DFT results

Calculations on monoclinic Al2TaVO8 (Cm, monoclinic) with PET-OMat-S (machine-learned potential) yield a volume of 12 Å³/atom. With PET-OMat-S (machine-learned potential), we obtain for orthorhombic GeSi4C4Sn (Imm2, orthorhombic) (under biaxial strain of -1.5% in the (001) plane) a volume of 13 Å³/atom. With MACE-MPA-0 (machine-learned potential), we obtain for LiNbO2 (P63/mmc) a volume of 10 Å³/atom. Experimentally, it has a volume of 9.66 Å³/atom (diffraction). With PET-OMat-S+D3(BJ) (machine-learned potential), we obtain for rhombohedral NaNdS2 (R-3m, rhombohedral) (under biaxial strain of -0.5% in the (0001) plane) a volume of 23 Å³/atom. With MACE-MPA-0 (machine-learned potential), we obtain for PdNi (Pm-3m) a volume of 13 Å³/atom. Calculations on tetragonal Ba2TiSnO6 (P4/mmm, tetragonal) (+1.5% [100] uniaxial strain) with DFT (LDA) yield a volume of 13 Å³/atom. Calculations on rhombohedral KCu3O2 (R-3m, rhombohedral) with DFT-PBEsol yield a volume of 16 Å³/atom. Calculations on rhombohedral Na2Li2OSe (R3m, rhombohedral) (under 3 GPa) with SevenNet-0 (machine-learned potential) yield a volume of 16 Å³/atom.